TPSS predicts that Ni3RhAl6 in Amm2 (remark: doubtful: it includes the strain energy of another functional's geometry) has a formation energy per atom of -0.59 eV atom⁻¹. r2SCAN meta-GGA predicts that Ag$_3$RuSc$_4$ in P4/mmm has a phonon-limited basal-plane resistivity at room temperature of 20.57 micro-ohm cm, a phonon-induced electrical resistivity in the c direction at room temperature of 16.06 micro-ohm cm, an electron-phonon coupling strength λ of 0.328 and an electronic mean free path ℓ at room temperature of 6.425 nm. r2SCAN meta-GGA predicts that B$_2$NP in I$\bar{4}$2d ((001) biaxial strain, ε$_∥$ = -3.6%, ε$_⊥$ = 0) has an elastic strain energy of 47.44 meV per atom and an average in-plane normal stress (+ tensile, − compressive) of -26.00 GPa. HSE06 hybrid DFT predicts that Ba$_3$O$_8$Sb$_2$ in R$\bar{3}$m has a calculated E$_g$ (direct) of 4.722 eV. HSE06 hybrid DFT predicts that H$_6$Mo$_5$W in P$\bar{6}$2m has a bulk modulus B of 297 GPa. HSE06 hybrid DFT predicts that SnTiGe2Te2 in P4mm has a density of states within about 0.2 eV of the Fermi energy of 0.315 states/eV per atom, a VRH shear modulus G of 22.26 GPa, a Young's modulus (Voigt–Reuss–Hill average) of 60.44 GPa, a c$_{11}$ of 130.6 GPa, a c$_{12}$ of 51.49 GPa and a c$_{13}$ of 49.52 GPa. r2SCAN meta-GGA gives OScZr$_3$ in Pm$\bar{3}$m a ν$_H$ of 0.280, an aggregate compressional wave velocity V$_P$ of 5.862 km/s, a speed of sound (shear waves, polycrystal) of 3.242 km/s and a Debye temperature from elastic constants of 403.8 K. HISS predicts that O$_9$Si$_4$Sn in C2 has a calculated band gap E$_g$ of 4.87 eV. r²SCAN+rVV10 gives β-HfMo2O8 in C2/c (-1% biaxial strain in the (001) plane) a volume of 12.6 Å³ per atom. HSE06 hybrid DFT predicts that CdHgZn2Te4 in Cm has a volume of 32.1 Å³ per atom. LAK predicts that Al$_2$C$_2$Sr in P$\bar{3}$m1 has a harmonic average of the effective mass of holes over crystal directions of 0.470 m_0. Measurements on AuSbTe (C2/c) find a = 11.947, b = 4.481, c = 12.335 Å (single crystal, single-crystal X-ray diffraction, on the paper's own axes). r2SCAN meta-GGA gives AuSbTe in C2/c (remark: doubtful: two programs disagree under PBEsol) a unit-cell edge length a of 12.10 Å and a lattice constant b of 4.669 Å. HISS predicts that Co$_3$Si$_2$Zr in P6/mmm has a density of states within about 0.2 eV of the Fermi energy of 0.262 states/eV per atom. DFT (PBEsol) gives ordered Cd$_{0.4}$Hg$_{0.6}$Te in R3m (-1% biaxial strain parallel to (0001)) a volume of 34.0 Å³ per atom. rev-vdW-DF2 predicts that AgCaMgSi$_2$ in I$\bar{4}$m2 has a volume of 19.7 Å³ per atom. HSE06 hybrid DFT gives AlSe$_3$TeTlZn in P1 (-1% biaxial strain parallel to (001)) a lowest optical phonon frequency at Γ (imaginary shown as negative) of 57.62 cm⁻¹. DFT (PBEsol) gives I$_5$LiSn$_2$ in C2 (under uniaxial strain of +2% in the [100] direction, other dimensions fixed) a static k value of 30.0. GAM gives CsNO2 in C2 (remark: doubtful) a conduction-band effective mass of 4.57 m_0. OFR2 predicts that SiTi in Cmcm has a density of states within about 0.2 eV of the Fermi energy of 0.378 states/eV per atom and an average v$_F$ of 3.273 10⁵ m/s. DFT-LDA gives AlIn$_2$PSb$_2$ in I$\bar{4}$m2 a volume of 28.8 Å³ per atom. r²SCAN0 gives Cd$_2$I$_6$LiNa in Cm a calculated E$_g$ (direct) of 4.273 eV. vdW-DF-cx predicts that LaAgCdAs2 in P3m1 (on the lattice of LaAgCdP2) has a calculated band gap E$_g$ of 0.50 eV. r²SCAN+D3(BJ) predicts that SbScSeTe$_2$ in C2/m (remark: without LO-TO splitting) has a highest-frequency Γ mode without LO–TO splitting of 255 cm⁻¹. SevenNet-l3i5 (machine-learned potential) predicts that BaSr2In4O9 in R32 has a c$_{44}$ of 20.01 GPa, a maximum zone-centre vibrational frequency of the computational cell of 628.1 cm⁻¹, a ν$_H$ of 0.344, an aggregate compressional wave velocity V$_P$ of 5.130 km/s, a speed of sound (shear waves, polycrystal) of 2.502 km/s and a Debye temperature from elastic constants of 335.5 K.